When AlB4N3P2 (Imm2) is calculated with vdW-DF-cx, the cell volume per atom is 9.4 Å^3/atom.

We ran LDA on Bi2O2Se (I4/mmm) and found that its calculated band-gap energy is 0.33 eV.

We ran PET-MAD-S 1.6 (machine-learned potential) on Zn3S2Se (P63mc) and found that its ΔHf is -0.96 eV atom⁻¹.

We ran optB88-vdW on AlB2-type TaB2 (P6/mmm) (remark: doubtful: it includes the strain energy of another functional's geometry) and found that its ΔHf is -0.63 eV atom⁻¹. Experiment gives TaB2 (P6/mmm) a formation enthalpy of -50 kcal/mol (298 K).

We ran HSE06 on BaCa2Y (P4/mmm) and found that its density of states N(E) averaged over approximately EF ± 0.2 eV is 1.144 states/eV per atom and its average vF is 1.753 10⁵ m/s.

When W3Zn2CdGa6 (Fmmm) is calculated with PET-OMAD-S (machine-learned potential), the modulus of rigidity (Hill average) is 74.23 GPa, the Hill Young's modulus EH is 191.7 GPa, the Poisson's ratio from the Hill-averaged bulk and shear moduli is 0.291, the polycrystalline longitudinal elastic wave velocity vl is 4.736 km s⁻¹, the isotropic aggregate VS is 2.571 km s⁻¹ and the Debye temperature derived from elastic moduli is 346.7 K.

We ran PBEsol on C11b molybdenum digermanide and found that its wavenumber of the lowest-lying optical phonon at the Brillouin zone centre (negative if imaginary) is 194.2 cm^-1.

We ran HSE06 on cubic perovskite strontium ferrate(IV) (+4.5% [001] uniaxial strain, lateral dimensions fixed) and found that its magnetic moment per atom is 0.80 Bohr magnetons per atom. In the lab, unstrained SrFeO3 (Pm-3m) shows a saturation moment per atom of 0.7 μB (in a saturating field, 4 K, pulsed-field magnetization along [111]).

We ran vdW-DF3-opt2 on Si3C (Imm2) (-4.5% biaxial strain in the (001) plane) and found that its cell volume per atom is 14.1 Å^3/atom.

When V2MnFe (Fm-3m) is calculated with PBEsol, the magnetic moment per atom is 0.10 Bohr magnetons per atom.

When L12 PtNi3 (-2% (110) biaxial strain) is calculated with PET-OMat-S (machine-learned potential), the strain-induced change in total energy is 11.12 meV atom⁻¹ and the half-trace of the in-plane stress tensor (compression negative) is -7.414 GPa.

When TaIrSn (F-43m) is calculated with mBJ, the calculated band-gap energy is 1.11 eV. In the lab, it shows an optical gap of 2.4 eV (diffuse reflectance).

When Mg2GaSi (Amm2) is calculated with PBEsol, the Poisson's ratio from the Hill-averaged bulk and shear moduli is 0.292, the polycrystalline longitudinal elastic wave velocity vl is 5.559 km s⁻¹, the isotropic aggregate VS is 3.013 km s⁻¹ and the Debye temperature derived from elastic moduli is 374.7 K.

When SbNO (Cc) is calculated with HSE06, the cell volume per atom is 20.8 Å^3/atom.

When Y2Rh3Zn (R-3m) is calculated with PBEsol, the ΔHf is -0.72 eV atom⁻¹.

When HfNbN2 (P-3m1) (cell parameters taken from HfZrN2) is calculated with PBEsol, the phonon contribution to the basal-plane electrical resistivity at 300 K is 72.88 μΩ·cm, the c-axis electron-phonon resistivity at 300 K is 48.43 μΩ·cm, the total EPC strength λ is 0.353 and the electron mean free path λ (300 K) is 5.628 nm.

When Zr3Hf2AlC2 (P3m1) (cell parameters taken from Zr3Ta2AlC2) is calculated with r²SCAN, the average nearest-neighbor distance ⟨dNN⟩ is 2.447 angstrom and the average of the 3 shortest interatomic distances from the Hf site is 2.241 angstrom.

We ran SevenNet-l3i5 (machine-learned potential) on Ta2Ru3Al (Cmmm) (remark: doubtful: it relaxed to a cell whose proportions differ from the given one's by over 8%) and found that its ΔHf is -0.55 eV atom⁻¹.

We ran PET-OMat-S (machine-learned potential) on ScZrRuCo (F-43m) and found that its bulk modulus B0 is 144 GPa.

When HfTiCu4In2 (P4/mmm) is calculated with HSE06, the calculated band-gap energy is 0.00 eV.

When Sr2AuO2I (R-3m) is calculated with r²SCAN+D3(BJ), the electron effective mass is 0.60 m0.

When Si5CGe4 (R3m) is calculated with GFN1-xTB (tight binding), the density of states N(E) averaged over approximately EF ± 0.2 eV is 0.059 states/eV per atom.

We ran PBEsol on K3AuO2 (Ibam) and found that its cell volume per atom is 20.1 Å^3/atom.

We ran r²SCAN on Sr4AlGa3O10 (Fmm2) and found that its wavenumber of the lowest-lying optical phonon at the Brillouin zone centre (negative if imaginary) is 25.82 cm^-1, its direction-averaged optical dielectric constant is 3.595 and its long-wavelength refractive index n∞ averaged over polarisation directions is 1.896.